Simulation summary

r2SCAN+rVV10 gives the tantalum tungsten rhenium selenide TaW2ReSe8 [Pmm2, No. 25] (+1.6% axial strain in the [001] direction) a density of states within about 0.4 eV of the Fermi energy of 0.327 states/eV per atom, a spin polarisation near the Fermi level of 12.01 % and a maximum local spin moment of 0.434 μB. DFT (PBE) predicts that ordered LaAg2Al0.5Ga0.5 [R-3m, No. 166] has a V/N of 22.7 A^3/atom. DFT (PBEsol) predicts that TiAuPdSn [F-43m] (at 15 GPa) has a V/N of 15.8 A^3/atom. LDA (VWN) predicts that TaSiC2 [R3m, No. 160] has a density of states within about 0.2 eV of the Fermi energy of 0.391 states/eV per atom and a mean Fermi speed of 3.721 10⁵ m/s. r2SCAN+rVV10 predicts that ZrCl4 (zirconium tetrachloride) [P2/c, No. 13] (-3% [100] uniaxial strain, lateral dimensions fixed) (remark: doubtful) has an orientationally averaged effective hole mass (harmonic average) of 1.707 m₀. MACE-MPA-0 (machine-learned potential) predicts that GeInSbSe4 [I-4m2, No. 119] (remark: without LO-TO splitting) has an ω_max(Γ) of 138 cm-1. EAM (force field) predicts that Pt3NiAl4 intermetallic [R3, No. 146] (-0.5% equibiaxial strain in (0001)) (remark: without LO-TO splitting) has an ω_max(Γ) of 317 cm-1. DFT (PBEsol) predicts that the copper manganese antimonide CuMnSb [I-4m2, No. 119] has a V/N of 17.8 A^3/atom. optB88-vdW gives PtPdSi2 [P21/m] a density of states within about 0.2 eV of the Fermi energy of 0.256 states/eV per atom. DFT (PBE) predicts that the calcium germanide CaGe [Cmcm, No. 63] has a mass density of 3.724 g/cm3, an average nearest-neighbor distance of 2.868 Å, an a-axis lattice constant of 4.568 Å, a lattice constant b of 10.88 Å, a lattice parameter c of 4.044 Å and a Ca-site bond length averaged over the 15 nearest neighbours of 3.539 Å. In experiments on it, a = 4.57, b = 10.832, c = 3.998 Å (single crystal, 200 K, single-crystal X-ray diffraction, on the paper's own axes). DFT (PBEsol) gives W (tungsten) a c44 of 150.9 GPa. In experiments on it, the C44 is 151 GPa (bcc, single crystal, 298 K). DFT (PBE) gives Mg2TiSiO6 [R3] (-3% uniaxial strain along [1-100], other dimensions held) an orientationally averaged effective hole mass (harmonic average) of 1.553 m₀, a strain energy per atom of 10.68 meV per atom and a σ (uniaxial, tension positive) of -11.47 GPa. HSE06@PBE predicts that a sheet of ordered In0.5Ga0.5Se (cell parameters taken from InGaS2) (remark: doubtful) has an EA of 3.42 eV. PET-OMat-S (machine-learned potential) predicts that GeTiCSn [P3m1, No. 156] has a ΔHf of 0.44 eV/atom. DFT-LDA gives In (indium) [I-43d, No. 220] ((001) biaxial strain, ε∥ = -3%, ε⊥ = 0) a calculated energy band gap of 0.00 eV. In experiments on unstrained In (I4/mmm), the band gap is 0 eV (a metal, no gap). r2SCAN+rVV10 predicts that GeO (germanium monoxide) [Cmce, No. 64] has a ΔHf of -1.08 eV/atom. In experiments on GeO (phase not stated), the formation enthalpy is -261.9 kJ/mol (298.15 K, brown form). DFT (PBEsol) gives Ta2Mo3Co3 intermetallic [Amm2, No. 38] a density of states within about 0.2 eV of the Fermi energy of 1.232 states/eV per atom. DFT (PBEsol) predicts that the titanium molybdenum tin sulfide TiMo2SnS8 [C2/m, No. 12] (+1.5% axial strain in the [100] direction) has a V/N of 19.7 A^3/atom. DFT (PBEsol) predicts that a sheet of TaSnS3Se (+1% biaxial strain in its plane) has a work function φ of 5.40 eV. GLLB-SC gives ordered Ba0.5Ca0.5TiO3 [P4/mmm, No. 123] ((110) biaxial strain, ε∥ = +4.5%, ε⊥ = 0) a calculated Eg (direct) of 3.604 eV. DFT (PBE) gives the yttrium scandium indium nitride YSc2InN4 [P2/m, No. 10] (+0.5% axial strain in the [001] direction) an orientationally averaged effective hole mass (harmonic average) of 0.408 m₀, a strain energy per atom of 0.265 meV per atom and a σ (uniaxial, tension positive) of 1.450 GPa. rSCAN predicts that TiGe [F-43m] has a V/N of 24.7 A^3/atom. WC gives ordered Mg0.5Zn0.5Se0.5Te0.5 [Pmm2, No. 25] (+1.5% equibiaxial strain in (001)) (remark: without LO-TO splitting) an ω_max(Γ) of 274 cm-1. PET-OMAD-S (machine-learned potential) gives ordered NbMoSe2.5S0.5 [Pm, No. 6] a V/N of 18.5 A^3/atom.